Simulation summary

## Cs2Rb2HgSb2 in R-3m, rhombohedral, -2% biaxial strain in the (0001) plane
PET-MAD-S 1.6 (machine-learned potential) results
volume: 50.9 Å³ per atom

## SnTiSSe3 in Pm
rVV10 results
volume: 24.6 Å³ per atom

## Mn4CuTe8 in F-43m, cubic
HSE06 results
volume: 27.2 Å³ per atom

## W2Ta3Ni in P4/mmm, tetragonal
HSE06 results
volume: 16.0 Å³ per atom

## NdAlSi2 in P-3m1, trigonal, +0.8% biaxial strain in the (0001) plane
PBEsol results
volume: 20.2 Å³ per atom

## InGaB2As4 in Cm, monoclinic
PET-MAD-S 1.6 (machine-learned potential) results
volume: 18.8 Å³ per atom

## KIrSe2 in R-3m
SCAN results
volume: 22.4 Å³ per atom

## Li14MnCuO9 in P3, trigonal, +1% biaxial strain in the (0001) plane
r²SCAN results
volume: 9.2 Å³ per atom

## Mg6TiO8 in Fm-3m, cubic, +1% uniaxial strain along [001]
r²SCAN results
volume: 10.0 Å³ per atom

## Ni2AuCuIn8 in P422, tetragonal
PBEsol results
volume: 19.1 Å³ per atom

## V2CuZn in Ama2
SevenNet-0 (machine-learned potential) results
volume: 13.4 Å³ per atom

## Hf2Zr2Al3 in P6/mmm, hexagonal
PBEsol results
volume: 19.0 Å³ per atom

## Zr3Nb2Pt in Cmmm, orthorhombic
PBEsol results
volume: 18.8 Å³ per atom

## Sn3Zr2SSe9 in P3m1, trigonal
HSE06+D3 results
volume: 26.0 Å³ per atom

## Na2Hg2AsP in P-4m2, tetragonal
PBEsol results
volume: 22.3 Å³ per atom

## ZnO in F-43m
PBEsol+U results
volume: 11.9 Å³ per atom
measured: ZnO (P63mc): volume = 11.80 Å³/atom (diffraction)

## Y4InGaN2 in P-6m2, hexagonal
MS0 results
volume: 20.4 Å³ per atom

## Cu2HgGeS3Se in Cm, monoclinic
r²SCAN results
volume: 20.8 Å³ per atom

## C6H9FO4 in P2_12_12_1, orthorhombic, at 4 GPa
HSE06+D3(BJ) results
remark: doubtful: the cell isn't fully relaxed
volume: 7.4 Å³ per atom
measured: C6H9FO4 (P212121) at ambient pressure: volume = 8.98 Å³/atom (150 K, diffraction)

## B8 beryllium telluride
WC results
volume: 18.8 Å³ per atom

## MnV5B8 in C2, monoclinic, -1.5% biaxial strain in the (100) plane
PET-OMat-S (machine-learned potential) results
volume: 8.2 Å³ per atom

## TlAlPAs in I4_1md, tetragonal
r²SCAN results
volume: 20.8 Å³ per atom

## hcp ruthenium metal
GFN1-xTB (tight binding) results
volume: 14.1 Å³ per atom
measured: volume = 13.55 Å³/atom (diffraction)

## WNb2Mo4 in R3m, rhombohedral
PBEsol results
volume: 16.4 Å³ per atom